Computed values

PtAu intermetallic (#123), (110) biaxial strain, ε = +1% / DFT (PBEsol) / average volume per atom: 16.0 Å³/atom
barium calcium fluoride BaCa2F6 (#164), 33% unlike-species pairs, P3m1 ordering / DFT (PBEsol) / ρ: 3.989 g/cm³ / average nearest-neighbor distance: 2.357 Å / unit cell dimension a: 4.035 Å / c-axis length: 19.57 Å
LiAgP2S6 (#5), (010) biaxial strain, ε = -0.5% / DFT (PBEsol) / strain energy: 0.205 meV atom⁻¹ / average in-plane stress (σxx + σyy)/2 (tensile > 0): -0.228 GPa
cobalt platinum silicide CoPtSi2 (#4) / revPBE (remark: doubtful: it includes the strain energy of another functional's geometry) / formation energy per atom: -0.36 eV per atom
rock salt SnTe / DFT (PBEsol) / average volume per atom: 30.9 Å³/atom [observed: volume = 31.45 Å³/atom (diffraction)]
Sn5ZnSSe5 (#6) / DFT (PBE) / average volume per atom: 29.4 Å³/atom
PbAs2S4 (#62) / mBJ / effective mass of electrons: 0.35 mₑ
indium aluminum sulfide InAlS3 (#194) / DFT (PBEsol) / bulk modulus: 85 GPa
EuTe (Fm-3m) / WC / magnetic moment: 3.49 μB/atom
hafnium niobium oxide HfNbO4 (#115) / DFT (r2SCAN) / average DOS within approximately ±0.2 eV of the Fermi level: 0.653 states/eV per atom
L12 Ni3Pt (#221) / DFT (PBE) / average volume per atom: 12.2 Å³/atom
indium scandium nitride InScN2 (#156) / WC (remark: doubtful) / direction-averaged hole mass mh (harmonic mean): 0.539 mₑ
NaLaTi2O6 (I-42m), -2.4% biaxial strain in the (100) plane / DFT (PBEsol) / average volume per atom: 11.1 Å³/atom
SnSiC2 (#122) / PET-MAD-S 1.6 (machine-learned potential) / bulk modulus: 177 GPa
TiTa intermetallic (#65), uniaxially strained by -2.4% along [100] / DFT (PBE) / unit cell dimension a: 3.198 Å / unit-cell edge length b: 4.694 Å / c-axis length: 4.693 Å / ρ: 10.79 g/cm³ / average nearest-neighbor distance: 2.840 Å / shortest Ta–neighbor distance in the first coordination shell: 2.840 Å
NbSiC2 (#186) / revPBE / average DOS within approximately ±0.2 eV of the Fermi level: 0.450 states/eV per atom
Na5Cl4Br (#166) / DFT (PBEsol) / average volume per atom: 22.7 Å³/atom
Sb2STe2, ultrathin sheet, in-plane εxx = εyy = -0.75% / DFT (PBEsol) (remark: doubtful) / conduction band minimum below the vacuum level: 3.95 eV
gold aluminum sulfide AuAlS2 (#194) / DFT (PBE) / average volume per atom: 19.8 Å³/atom
barium lead manganese oxide BaPbMn2O6 (#187) / DFT (PBE) / formation energy per atom: -1.85 eV per atom
copper bismuth selenide CuBiSe2 (#160) / PET-MAD-S 1.6 (machine-learned potential) / formation energy per atom: -0.12 eV per atom [observed: CuBiSe2 (phase not stated): formation enthalpy = -105.9 kJ/mol (298 K, EMF)]
SnGe7 (Pmm2) / DFT (PBE) / formation energy per atom: 0.02 eV per atom
NbZrSi2O8 (#82) / DFT (PBE) / formation energy per atom: -2.75 eV per atom
GeSi4C5 (#156) / DFT (PBE) / effective mass of electrons: 0.34 mₑ
TiV4Zn3 intermetallic (#72) / DFT (PBE) / average volume per atom: 14.3 Å³/atom
copper cadmium tin oxide Cu2CdSnO4 (#12), (001) biaxial strain, ε = -1.5% / DFT (r2SCAN) / unit cell dimension a: 11.62 Å / unit-cell edge length b: 3.210 Å / c-axis length: 5.982 Å / ρ: 6.352 g/cm³ / average nearest-neighbor distance: 1.907 Å / shortest Sn–neighbor distance in the first coordination shell: 2.040 Å
TiHfO4 (F-43m), +0.5% biaxial strain in the (001) plane / DFT (PBEsol) / calculated minimum direct band gap: 4.048 eV
Ge2ZrTiO6 (#107) / DFT (LDA) / effective mass of electrons: 0.44 mₑ
cubic perovskite RbMgF3 / DFT (PBEsol) / average volume per atom: 13.4 Å³/atom
RuPdNi2Ge4 (Pm), +0.75% biaxial strain in the (100) plane / MACE-MPA-0 (machine-learned potential) / average volume per atom: 15.0 Å³/atom
ZrSn2GeO8 (#35) / DFT (PBE) / direction-averaged hole mass mh (harmonic mean): 1.677 mₑ
Hg2AsCl (R3m) / MACE-MPA-0 (machine-learned potential) / formation energy per atom: -0.20 eV per atom